Calculated properties

Within DFT (PBE), LaGe$_{3}$ [P6$_{3}$/mmc, hexagonal] (no spin) is found to have a volume of 22 Å³/atom.
Experimentally, Cs2HgI4 (P21) has a volume of 50.80 Å³/atom (diffraction). Within DFT (PBE), Cs2HgI4 [P21/m] is found to have a volume of 54 Å³/atom.
KSr2Tl [Fm-3m] was studied in DFT (r2SCAN), where its volume equals 39 Å³/atom.
Within DFT (r2SCAN), PbSnAs$_{2}$ [P3m1, trigonal] is found to have a volume of 30 Å³/atom.